DFT results

When SrAl2HfO6 [R32] is calculated with GGA-PBEsol, the cell parameter a is 5.269 Å, the unit-cell parameter c is 12.74 Å, the density is 6.765 g/cm3 and the mean nearest-neighbor separation is 1.958 Å. Experimentally, MgSiN2 (Pna21) has a = 5.272, b = 6.473, c = 4.986 Å (300 K, time-of-flight neutron powder diffraction, on the paper's own axes). Experimentally, unstrained MgSiN2 (Pna21) has a density of 3.12 g/cm³ (X-ray density, X-ray powder diffraction). When β-NaFeO2-type MgSiN₂ ((010) plane strained biaxially by +0.5%) is calculated with GGA-PBE, the cell parameter a is 5.335 Å, the lattice parameter b is 6.468 Å, the unit-cell parameter c is 5.052 Å, the density is 3.063 g/cm3, the mean nearest-neighbor separation is 1.838 Å and the minimum first-shell coordination distance d_min of N is 1.747 Å. We ran PBE+D3(BJ) on Ti₃Se₂Te₄ [P3m1] (+4.5% uniaxial strain parallel to [112̄0]) and found that its cell parameter a is 3.636 Å, its unit-cell parameter c is 18.54 Å, its density is 6.188 g/cm3, its mean nearest-neighbor separation is 2.646 Å, its minimum first-shell coordination distance d_min of Te is 2.725 Å and its longest Te–neighbour distance in the first coordination sphere is 2.800 Å. We ran GGA-PBE on BaCdBiF (barium cadmium bismuth fluoride) [P4/nmm] (-1% uniaxial strain parallel to [001]) and found that its cell parameter a is 4.722 Å, its unit-cell parameter c is 9.876 Å, its density is 7.205 g/cm3, its mean nearest-neighbor separation is 2.877 Å, its minimum first-shell coordination distance d_min of Cd is 3.035 Å and its longest Cd–neighbour distance in the first coordination sphere is 3.339 Å. When the Mo-Mn-Zn-Al compound MoMnZnAl₉ [P6̄m2] is calculated with GGA-PBE, the cell parameter a is 8.758 Å, the unit-cell parameter c is 2.901 Å, the density is 3.957 g/cm3 and the mean nearest-neighbor separation is 2.638 Å. When ZnGaAlO₄ (zinc gallium aluminum oxide) [Imma] ((001) plane strained biaxially by -1.2%) is calculated with GGA-PBEsol, the cell parameter a is 5.705 Å, the lattice parameter b is 5.779 Å, the unit-cell parameter c is 8.355 Å, the density is 5.451 g/cm3, the mean nearest-neighbor separation is 1.933 Å and the minimum first-shell coordination distance d_min of Ga is 1.969 Å. We ran rev-vdW-DF2 on ZnCu₂SnO₄ (zinc copper tin oxide) [P4mm] (at p = 1.5 GPa) and found that its cell parameter a is 3.841 Å, its unit-cell parameter c is 7.173 Å, its density is 5.888 g/cm3, its mean nearest-neighbor separation is 1.996 Å, its minimum first-shell coordination distance d_min of Cu is 1.942 Å and its longest Cu–neighbour distance in the first coordination sphere is 1.951 Å. We ran GGA-PBE on the Tl-In-Bi compound TlInBi₂ [P4/mmm] and found that its cell parameter a is 4.903 Å, its unit-cell parameter c is 5.201 Å, its density is 9.790 g/cm3 and its mean nearest-neighbor separation is 3.467 Å. Experiment gives MoO3 (orthorhombic, Pnma) a density of 4.69 g/cm³. When MoO₃ (molybdenum oxide) [Cmcm] is calculated with rev-vdW-DF2, the cell parameter a is 3.768 Å, the unit-cell parameter c is 3.748 Å, the density is 4.697 g/cm3, the mean nearest-neighbor separation is 1.802 Å and the shortest Mo nearest-neighbor distance is 1.679 Å. We ran GGA-PBEsol on the Ti-Ta-Al compound TiTaAl₄ [Imma] (+1.5% uniaxial strain parallel to [010]) and found that its cell parameter a is 3.913 Å, its lattice parameter b is 3.992 Å, its unit-cell parameter c is 24.26 Å, its density is 5.901 g/cm3, its mean nearest-neighbor separation is 2.711 Å and its minimum first-shell coordination distance d_min of Al is 2.690 Å. Experiment gives PtS2 (P-3m1) a = 3.55, c = 5.03 Å (CdI2 type (C6)) and a density of 7.66 g/cm³ (hexagonal, powder). We ran PBE+D3(BJ) on PtS₂ (platinum sulfide) [P3̄m1] and found that its cell parameter a is 3.579 Å, its unit-cell parameter c is 4.669 Å, its density is 8.309 g/cm3, its mean nearest-neighbor separation is 2.392 Å, its minimum first-shell coordination distance d_min of Pt is 2.392 Å and its longest Pt–neighbour distance in the first coordination sphere is 2.392 Å. When WRe₃O₁₂ (tungsten rhenium oxide) [Pmm2] (-0.8% uniaxial strain parallel to [100]) is calculated with rVV10, the cell parameter a is 3.745 Å, the lattice parameter b is 3.802 Å, the unit-cell parameter c is 14.15 Å, the density is 7.703 g/cm3, the mean nearest-neighbor separation is 1.819 Å and the minimum first-shell coordination distance d_min of W is 1.714 Å. We ran GGA-PBEsol on SiGe [I-4m2] and found that its cell parameter a is 4.960 Å, its unit-cell parameter c is 2.705 Å, its density is 5.027 g/cm3 and its mean nearest-neighbor separation is 2.571 Å. We ran GGA-PBE on NaAlAsI [Fmmm] and found that its cell parameter a is 6.912 Å, its lattice parameter b is 11.09 Å, its unit-cell parameter c is 11.72 Å, its density is 3.725 g/cm3, its mean nearest-neighbor separation is 2.771 Å and its minimum first-shell coordination distance d_min of Na is 3.388 Å. We ran GGA-PBE on Cd₂HgS₂Se [P3m1] and found that its cell parameter a is 4.277 Å, its unit-cell parameter c is 20.93 Å, its density is 5.694 g/cm3, its mean nearest-neighbor separation is 2.606 Å, its minimum first-shell coordination distance d_min of Cd is 2.576 Å and its longest Cd–neighbour distance in the first coordination sphere is 2.691 Å. We ran GGA-PBEsol on the W-Mo compound WMo₅ [P2/m] (-0.5% uniaxial strain parallel to [100]) and found that its cell parameter a is 2.703 Å, its lattice parameter b is 4.445 Å, its unit-cell parameter c is 7.687 Å, its density is 11.93 g/cm3, its mean nearest-neighbor separation is 2.703 Å and its minimum first-shell coordination distance d_min of Mo is 2.703 Å. Measurements on unstrained ZnCO3 (hexagonal, R-3c) find a density of 4.4 g/cm³ (293 K). Measurements on unstrained ZnCO3 (smithsonite, R-3c) find a = 4.653, c = 15.026 Å. We ran GGA-PBEsol on smithsonite (ZnCO₃) [R3̄c] (+1.5% uniaxial strain parallel to [11̄00]) and found that its cell parameter a is 4.703 Å, its unit-cell parameter c is 14.80 Å, its density is 4.452 g/cm3, its mean nearest-neighbor separation is 1.451 Å, its minimum first-shell coordination distance d_min of Zn is 2.091 Å and its longest Zn–neighbour distance in the first coordination sphere is 2.125 Å. We ran GGA-PBEsol on the Cr-V-Bi compound CrVBi₂ [P3̄m1] ((0001) plane strained biaxially by +0.8%) and found that its cell parameter a is 4.088 Å, its unit-cell parameter c is 6.053 Å, its density is 9.873 g/cm3, its mean nearest-neighbor separation is 2.797 Å, its minimum first-shell coordination distance d_min of Bi is 2.791 Å and its longest Bi–neighbour distance in the first coordination sphere is 2.817 Å. We ran GGA-PBE on ZrNb₂N₃ (zirconium niobium nitride) [Immm] and found that its cell parameter a is 3.144 Å, its lattice parameter b is 4.470 Å, its unit-cell parameter c is 9.604 Å, its density is 7.851 g/cm3, its mean nearest-neighbor separation is 2.211 Å and its minimum first-shell coordination distance d_min of N is 2.202 Å. We ran GGA-PBEsol on Zn5S4Se [R3m] (at 3 GPa) and found that its cell parameter a is 3.779 Å, its unit-cell parameter c is 46.44 Å, its density is 4.634 g/cm3, its mean nearest-neighbor separation is 2.303 Å, its minimum first-shell coordination distance d_min of S is 2.286 Å and its longest S–neighbour distance in the first coordination sphere is 2.306 Å. When ordered Cs₀.₅Li₀.₅PbCl₃ [P4/mmm] (at p = 1.5 GPa) is calculated with GGA-PBE, the cell parameter a is 5.562 Å, the unit-cell parameter c is 11.20 Å, the density is 3.676 g/cm3, the mean nearest-neighbor separation is 2.989 Å, the minimum first-shell coordination distance d_min of Pb is 2.733 Å and the longest Pb–neighbour distance in the first coordination sphere is 2.868 Å. We ran GGA-PBE on the Dy-V-Rh compound Dy₂V₅Rh₃ [Ibam] and found that its cell parameter a is 10.03 Å, its lattice parameter b is 11.99 Å and its unit-cell parameter c is 5.906 Å. We ran GGA-PBEsol on ordered TiSi₀.₅Ge₀.₅ [Pmmm] (-0.8% uniaxial strain parallel to [100]) and found that its cell parameter a is 3.597 Å, its lattice parameter b is 3.780 Å, its unit-cell parameter c is 4.365 Å, its density is 5.496 g/cm3, its mean nearest-neighbor separation is 2.609 Å and its minimum first-shell coordination distance d_min of Ti is 2.609 Å. We ran GGA-PBEsol on ordered Ge₀.₅Sn₀.₅Ta₂C₂ [P3m1] and found that its cell parameter a is 3.534 Å, its unit-cell parameter c is 14.46 Å, its density is 10.22 g/cm3, its mean nearest-neighbor separation is 2.136 Å, its minimum first-shell coordination distance d_min of Ge is 2.664 Å and its longest Ge–neighbour distance in the first coordination sphere is 2.749 Å.